Simulation summary

crystal & symmetry & system & measured & functional & remark & result \\
\hline
monoclinic lithium metaborate & - & at 6 GPa & - & GGA-PBEsol & doubtful & hole eff. mass (directional harmonic avg.) 2.338 m0 \\
HfTaSe4 (hafnium tantalum selenide) & P2/m & - & - & PBE+D3(BJ) & - & formation energy per atom -1.04 eV/atom \\
Mn-Fe-Co compound MnFe2Co3 & Pmmm & - & - & r²SCAN & doubtful: it includes the strain energy of another functional's geometry & formation energy per atom 0.17 eV/atom \\
ZnCdSi (zinc cadmium silicide) & Fmmm & - & - & AM05 & - & density of states within about 0.2 eV of the Fermi energy 0.424 states/eV per atom \\
La-Ag-Pd-Al compound La2Ag3Pd3Al4 & Amm2 & - & - & GGA-PBE & - & maximum distance from La to its first-shell neighbors 3.683 Å \\
Ni-Ag compound NiAg & Cmmm & - & - & GGA-PBEsol & - & mean Fermi velocity ⟨v_F⟩ 2.990 10⁵ m/s; highest spin moment of any atom 0.219 μB \\
ordered Mg0.2Zn0.8O & R3m & - & - & GGA-PBEsol & - & atomic volume 11.8 Å³/atom \\
Cd2HgZnS4 (cadmium mercury zinc sulfide) & P3m1 & -0.8% biaxial strain in the (0001) plane & - & r²SCAN & - & atomic volume 23.9 Å³/atom \\
TiPbSe2Te2 & - & sheet & - & GGA-PBEsol & doubtful & work function φ 5.06 eV \\
germanium monoselenide & - & 2D sheet, -0.8% biaxial strain in its plane & - & GGA-PBEsol & - & electron affinity (EA) 3.40 eV \\
nickel(II) oxide & Fm-3m & - & volume = 9.12 Å³/atom (diffraction) & GGA-PBE & doubtful & atomic volume 9.0 Å³/atom \\
silicon diselenide & C2 & -1% biaxial strain in the (001) plane & - & GGA-PBEsol & doubtful & electron band mass 0.53 m0 \\
B1 cesium chloride & - & -1% biaxial strain in the (001) plane & unstrained CsCl (Pm-3m): band gap = 8.2 eV & LDA & - & theoretical band gap 4.65 eV \\
GaAlN2 & P3m1 & - & - & GGA-PBEsol & - & atomic volume 10.9 Å³/atom \\
Sn2GeSiO8 & Pmmm & - & - & LDA & - & hole eff. mass (directional harmonic avg.) 1.594 m0 \\
monoclinic sodium nickelate & - & -3.6% biaxial strain in the (001) plane & unstrained NaNiO2 (monoclinic Jahn-Teller distorted layered structure, C2/m): ordered moment = 1 μB (powder, for Ni, neutron diffraction) & GGA-PBEsol & - & density of states within about 0.2 eV of the Fermi energy 0.263 states/eV per atom; mean Fermi velocity ⟨v_F⟩ 1.438 10⁵ m/s; DOS spin polarization near E_F 92.57 %; highest spin moment of any atom 0.699 μB; strain energy 25.15 meV per atom; ⟨σ_∥⟩ (tension positive) -11.76 GPa \\